{"compound": "Pd3Pb2S2", "space_group": "R-3m, rhombohedral", "system": "(0001) face", "method": "RPBE", "surface energy [J m-2]": 0.20}
{"compound": "NiAuIn", "space_group": "Imma, orthorhombic", "system": "(011) face", "method": "r²SCAN", "remark": "on (011), O next to In, H to Au and Ni", "final-state energy for H2O dissociation onto adjacent sites (r2SCAN) [eV]": -0.25}
{"compound": "Nb2CuSi2", "space_group": "P4/mbm", "method": "r²SCAN", "G-modulus [GPa]": 89, "Young's modulus of elasticity [GPa]": 231}
{"compound": "Ca2TiPt7As2P", "space_group": "I-4m2", "method": "r²SCAN", "total magnetic moment per atom [μB per atom]": 0.00}
{"compound": "Ca5Si2N6", "space_group": "C2/m, monoclinic", "method": "r²SCAN", "G-modulus [GPa]": 52, "Young's modulus of elasticity [GPa]": 133}
{"compound": "Mg18Hg17InS36", "space_group": "C2, monoclinic", "method": "r2SCANh", "calculated band-gap energy [eV]": 0.00}
{"compound": "FePd8", "space_group": "I4/mmm, tetragonal", "system": "(301) face", "method": "RPBE", "remark": "on (301), next to Pd", "E_a(CH4(g) dissociative adsorption, RPBE) [eV]": 1.169, "RPBE transition-state energy for CH4 dissociation [eV]": 1.17, "RPBE energy of CH4 fragments coadsorbed on neighboring sites [eV]": 0.54}
{"compound": "LiMg3(PO4)(P2O7)", "space_group": "Pnma, orthorhombic", "method": "r2SCAN+U, scaled to measurement", "E_em(Mn²⁺) from r²SCAN+U [eV]": 1.94}
{"compound": "Ag2Ga2SeS3", "space_group": "C2, monoclinic", "method": "r²SCAN", "total magnetic moment per atom [μB per atom]": 0.00}
{"compound": "Ti3AlN", "space_group": "Cmcm, orthorhombic", "method": "r²SCAN", "E_form [eV atom⁻¹]": -1.09}
{"compound": "NdCoSi", "space_group": "P4/nmm", "method": "r²SCAN", "remark": "4f levels left out", "calculated band-gap energy [eV]": 0.00}
{"compound": "Li2TeI6", "space_group": "R-3", "method": "HSE06", "calculated smallest direct band-gap energy E_g,dir [eV]": 2.63}
{"compound": "Co25Ni4", "space_group": "I-43m", "system": "dilute Li solute", "method": "r²SCAN", "solution energy of Li [eV]": 0.01, "solution energy of Li referenced to its chemical potential at saturation [eV]": 0.01, "change in crystal volume on incorporating a single lithium impurity [Å³]": 1.9}
{"compound": "Na2HgSiTe4", "space_group": "I-42m, tetragonal", "method": "an optimally tuned hybrid (PBE-based, with a spin-orbit correction)", "calculated energy difference ΔE_g between the smallest direct and fundamental band gaps using the optimally tuned (OT) hybrid [eV]": 0.08}
{"compound": "pyrochlore-type scandium disilicate", "system": "C_i center", "method": "r2SCAN, against HSE06's band edges", "donor ionization energy [eV]": 2.60, "energy of the defect's acceptor level (E_VBM = 0) [eV]": 3.60, "ionization energy of the deepest defect level, measured from the nearer band edge [eV]": 2.60}
{"compound": "Mg4HgS5", "space_group": "R3m, rhombohedral", "method": "HSE06", "calculated smallest direct band-gap energy E_g,dir [eV]": 2.28, "ρ [g/cm3]": 3.26, "energy above the convex hull of competing phases [meV per atom]": 23}
{"compound": "Y7In8GaTe16", "space_group": "R-3m, rhombohedral", "method": "HSEsol", "calculated band-gap energy [eV]": 0.00}
{"compound": "BaMg2Ga2N4", "space_group": "Cm, monoclinic", "method": "HSE06", "calculated band-gap energy [eV]": 3.20}
{"compound": "Mn2Fe3", "space_group": "C2/c, monoclinic", "system": "(311) face", "method": "r²SCAN", "work function φ [eV]": 4.08}
{"compound": "K2Ta5O9", "space_group": "P4/mmm, tetragonal", "method": "r²SCAN", "incompressibility [GPa]": 214}
{"compound": "boron oxide-II", "method": "r²SCAN", "electronic part of the relative permittivity at the r²SCAN level": 2.89}
{"compound": "cubic perovskite strontium hafnate", "measured": "SrHfO3 (Pnma): band gap = 6.1 eV (film, spectroscopic ellipsometry)", "method": "evGW0 from r2SCAN", "smallest direct gap from eigenvalue self-consistent GW0 [eV]": 6.65}
{"compound": "Zr5NbC6", "space_group": "C2/m", "system": "dilute S solute", "method": "r²SCAN", "E_sol(S_C) [eV]": -1.50, "E_sol(S_C) at the solubility limit [eV]": 1.38, "ΔV per S-for-C substitution [Å³]": 9.8}
{"compound": "zinc-blende beryllium polonide", "space_group": "F-43m, cubic", "method": "r²SCAN", "γ_(001) for the most stable termination [J m-2]": 0.354}
{"compound": "Sc4SeS2", "space_group": "R-3m, rhombohedral", "method": "r²SCAN", "γ (most stable face and termination) [J m-2]": 0.72, "Φ (lowest-energy face, lowest-energy termination) [eV]": 3.11}
{"compound": "TiTaC2", "space_group": "R-3m", "method": "r2SCAN+rVV10", "calculated band-gap energy [eV]": 0.00}
{"compound": "Rb2Pt(CN)4 (rubidium tetracyanoplatinate)", "space_group": "P2_1/c, monoclinic", "method": "r2SCAN+rVV10", "E_form [eV atom⁻¹]": -0.26}
{"compound": "majindeite (Mg2Mo3O8)", "method": "r2SCAN+U (on a learned potential's structures, which DFT didn't relax again where its forces were small, with any size correction from that potential's own relaxations)", "remark": "here with no correction for the supercell's size", "V_O hopping barrier E_mig for the easiest percolating pathway [eV]": 1.42}
{"compound": "SrCu3As2", "space_group": "C2/m, monoclinic", "method": "r2SCAN+rVV10", "V/N [Å3/atom]": 17.6}
{"compound": "SrLaCuSe3", "space_group": "Pnma, orthorhombic", "method": "HSE06", "calculated band-gap energy [eV]": 1.96}
{"compound": "Cu4MnTe4", "space_group": "P-3m1, trigonal", "method": "r²SCAN", "incompressibility [GPa]": 30}
{"compound": "Mg3TeO6 (magnesium orthotellurate)", "space_group": "R-3, rhombohedral", "method": "r2SCAN+rVV10", "total magnetic moment per atom [μB per atom]": 0.00}